Computed values

Q: What does HSE06 give for Cs2PbBr6 (Fm-3m)?
A: The computed band gap is 1.12 eV.

Task: estimate the r²SCAN shifted to the HSE06 gap result for LiAgHfCl6 (P-31c).
Answer: onset of direct absorption at 1 per μm 4.54 eV, computed onset above band gap 0.28 eV, onset of direct absorption at 10 per μm 4.74 eV, direct absorption at 589 nm 0.00 per μm and efficiency of an ideal solar cell 0.5 μm thick by direct absorption 0.0 %

Task: estimate the r2SCAN result for YCuZnGa2 (#119).
Answer: field gradient Vzz (Zn) -1.37 ×10²¹ V/m², field gradient's asymmetry (Zn) 0.00, quadrupole coupling size (Zn) 4.04 MHz, highest NQR line (Zn) 1.21 MHz, field gradient Vzz (Ga) 2.06 ×10²¹ V/m² and field gradient's asymmetry (Ga) 0.29

Task: estimate the HSE06 result for PdIrBr6 (#12).
Answer: computed least direct gap 0.49 eV

Task: estimate the r2SCAN result for ThFe2Si2 (#139).
Answer: reflectance (450 nm) 46 %, reflectance (550 nm) 48 %, reflectance (633 nm) 50 % and reflectance (650 nm) 51 %

Task: estimate the r2SCAN result for PtSe (#131).
Answer: hole mass (in the ab plane) 1.1 m_e and hole mass (along c) 0.32 m_e

Task: estimate the r²SCAN+rVV10 result for C3H4BrCdN3S (P21/c).
Answer: electrons per atom (filled shells, H 1s) 0.6, band centre from the valence band top (filled shells, H 1s) -6.02 eV, electrons per atom (filled shells, S 3p) 4.5, band centre from the valence band top (filled shells, S 3p) -2.04 eV, electrons per atom (filled shells, Br 4p) 5.7 and band centre from the valence band top (filled shells, Br 4p) -1.24 eV

Q: What does r2SCAN give for La3CoGa (#12)?
A: The elastic constant (C11) is 55.9 GPa, the elastic constant (C12) is 26.7 GPa, the elastic constant (C13) is 30.2 GPa, the elastic constant (C22) is 65.6 GPa, the elastic constant (C23) is 37.1 GPa and the elastic constant (C33) is 51.1 GPa.

Q: What does HSE06 give for hexagonal cesium manganese fluoride?
A: The sizes of the largest moments within atomic spheres (Mn) is 4.30 μB.
Measurements on CsMnF3 (Pm-3m) find an ordered moment of 4.77 μB (for Mn, 10 K, neutron powder diffraction).

Q: What does r²SCAN+rVV10 give for C12H14Br2N2O4Zn (#2)?
A: The computed band gap is 3.29 eV.

Q: What does r²SCAN+rVV10 shifted to the HSE06 gap give for CsBi2Cl7 (#65)?
A: The refractive index at 589 nm (along a) is 2.14, the refractive index at 589 nm (along b) is 2.20 and the refractive index at 589 nm (along c) is 2.34.

Task: estimate the r2SCAN result for Ti6NiAl2 (#189).
Answer: volume 16.1 Å³ per atom

Task: estimate the r²SCAN+U result for CoSeO4·H2O (C2/c).
Answer: elastic constant (C11) 121 GPa, elastic constant (C12) 54.9 GPa, elastic constant (C13) 33.2 GPa, elastic constant (C22) 82.3 GPa, elastic constant (C23) 30.2 GPa and elastic constant (C33) 80.0 GPa

Q: What does HSE06 give for SrCaSn2Te4 (#10)?
A: The computed band gap is 1.55 eV.

Task: estimate the r²SCAN+rVV10 shifted to the HSE06 gap result for Sn4Se3S (Pmn21).
Answer: refractive index at 589 nm (along a) 5.45, refractive index at 589 nm (along b) 4.64 and refractive index at 589 nm (along c) 5.22

Q: What does r²SCAN+rVV10 give for NiVSe4 (#8)?
A: The states at the Fermi level is 0.39 per eV per atom.

Q: What does r²SCAN+rVV10 give for YAlSe3 (#8)?
A: The nearest neighbours (Al–Se) is 2.34 Å and the nearest neighbours (Y–Se) is 2.81 Å.

Q: What does r²SCAN+rVV10 give for FrCl4 (#1)?
A: The mean electron mass is 0.42 electron masses.

Q: What does r2SCAN give for MgCrB4 (#119)?
A: The bulk modulus is 198 GPa.

Task: estimate the r2SCAN result for AgScTe2O8 (#65).
Answer: reflectance (450 nm) 14 %, reflectance (550 nm) 14 %, reflectance (633 nm) 16 % and reflectance (650 nm) 16 %

Q: What does r2SCAN give for CrV2Te3Se (Cm)?
A: The electrons per atom (filled shells, Te 5p) is 4.5, the band centre from the Fermi level (filled shells, Te 5p) is -3.04 eV, the electrons per atom (filled shells, Se 4p) is 4.7 and the band centre from the Fermi level (filled shells, Se 4p) is -3.74 eV.

Q: What does r²SCAN+rVV10 shifted to the HSE06 gap give for C9H16CuN2O7 (#2)?
A: The refractive index at 589 nm (at 37° from a) is 1.47, the refractive index at 589 nm (at 44° from b) is 1.67 and the refractive index at 589 nm (at 55° from c) is 1.71.

Task: estimate the r²SCAN+rVV10 result for Y6P2Te3S (#12).
Answer: field gradient Vzz (P) -0.16 ×10²¹ V/m², field gradient's asymmetry (P) 0.64, field gradient Vzz (S) 0.42 ×10²¹ V/m², field gradient's asymmetry (S) 0.77, quadrupole coupling size (S) 0.707 MHz and highest NQR line (S) 0.387 MHz

Q: What does r2SCAN give for GaAlP2 (#160)?
A: The gap slope with pressure is -16.9 meV/GPa, the computed gap slope with log volume is 1.50 eV, the computed least direct gap slope with log volume is -5.24 eV and the hydrostatic bulk modulus is 89.1 GPa.

Task: estimate the r2SCAN result for Rb7NaSi8 (#205).
Answer: field gradient Vzz (Na) -2.28 ×10²¹ V/m², field gradient's asymmetry (Na) 0.00, quadrupole coupling size (Na) 5.73 MHz and highest NQR line (Na) 2.86 MHz

Q: What does r2SCAN give for NiIr5Ga6 (#10)?
A: The absorption of a small sphere in water (400 to 700 nm) is 17 μm²/μm³ and the absorption of a small sphere in water (700 to 1350 nm) is 5.9 μm²/μm³.

Q: What does r2SCAN give for Sc3Ru3GeSi2 (#189)?
A: The energy of formation is -0.86 eV per atom.

Q: What does r2SCAN give for CaPt2Zn5 (Immm)?
A: The plasma frequency is 5.78 eV, the rms Fermi velocity is 7.79 ×10⁵ m/s, the resistivity times mean free path is 12.1 ×10⁻¹⁶ Ω m², the lowest plasma frequency is 5.65 eV, the highest plasma frequency is 5.87 eV and the resistivity times mean free path along best axis is 11.8 ×10⁻¹⁶ Ω m².

Q: What does r2SCAN give for HfNi2Si2 (#129)?
A: The bulk modulus is 192 GPa.

Task: estimate the r2SCAN result for Sc4PdInGa2 (R-3m).
Answer: colour CIELAB (L*) 74, colour CIELAB (a*) 0.00, colour CIELAB (b*) 1 and colour CIELAB (C*) 1

Task: estimate the r²SCAN+rVV10 result for Tl2CaCeS4 (#10).
Answer: volume 26.4 Å³ per atom

Q: What does r²SCAN+rVV10 give for CuIn2Se4 (#82)?
A: The interband ε2 (0.5 eV) is 15, the interband ε2 (0.75 eV) is 8.6, the interband ε2 (1 eV) is 2.8, the interband ε2 (1.25 eV) is 1.2, the interband ε2 (1.5 eV) is 0.76 and the interband ε2 (2 eV) is 0.84.